Computed values

crystal & symmetry & case & theory & remark & atomic volume [A^3/atom] & experiment \\
\hline
Nb$_{3}$WMo$_{4}$ & P4/mmm, #123 & - & WC & - & 16.3 & - \\
Sr$_{2}$LaFeO$_{6}$ & Fm$\bar{3}$m, #225 & - & vdW-DF2 & not the ground state & 15.2 & - \\
LiLa$_{2}$AuO$_{2}$Te$_{2}$ & P$\bar{4}$m2, #115 & - & LDA & - & 20.3 & - \\
CsYIn$_{2}$Cl$_{6}$ & R3, #146 & - & r2SCAN & - & 35.7 & - \\
AgGaSe$_{2}$O$_{8}$ & C2/m, #12 & - & MACE-MPA-0 (machine-learned potential) & - & 15.1 & - \\
RbRuO$_{3}$ & R$\bar{3}$m, #166 & - & r2SCAN & - & 15.2 & - \\
PbF$_{4}$ & I4/mmm, #139 & +1% biaxial strain in the (001) plane & rev-vdW-DF2 & - & 15.3 & unstrained PbF4 (I4/mmm): volume 14.48 Å³/atom (diffraction) \\
ScO$_{2}$ & P$\bar{1}$, #2 & +3% uniaxial strain along [001] & r2SCAN & - & 11.1 & - \\
MgHfO$_{3}$ & R$\bar{3}$, #148 & - & r2SCAN & - & 11.5 & - \\
ZrTa$_{2}$MoB$_{4}$ & Pmm2, #25 & - & PET-MAD-S 1.6 (machine-learned potential) & - & 11.5 & - \\
LaCo4Al3 & R-3m & - & PET-OMat-S (machine-learned potential) & - & 14.6 & - \\
TaPO$_{5}$ & P4/nmm, #129 & at 5 GPa & PET-OMAD-S (machine-learned potential) & - & 11.5 & TaPO5 (P21/c) at ambient pressure: volume 14.08 Å³/atom (diffraction) \\
rhombohedral S & R$\bar{3}$, #148 & - & HSE06+D3 & - & 26.0 & volume 23.56 Å³/atom (183 K, diffraction) \\
Ba$_{2}$SrO$_{3}$ & Immm, #71 & - & WC & - & 19.6 & - \\
Cs$_{2}$LiAlCl$_{6}$ & Fm$\bar{3}$m, #225 & at 0.5 GPa & WC & - & 24.4 & - \\
ordered Si$_{0.5}$Sn$_{0.5}$ & Imm2, #44 & -3% uniaxial strain along [001] & SCAN+rVV10 & - & 27.8 & - \\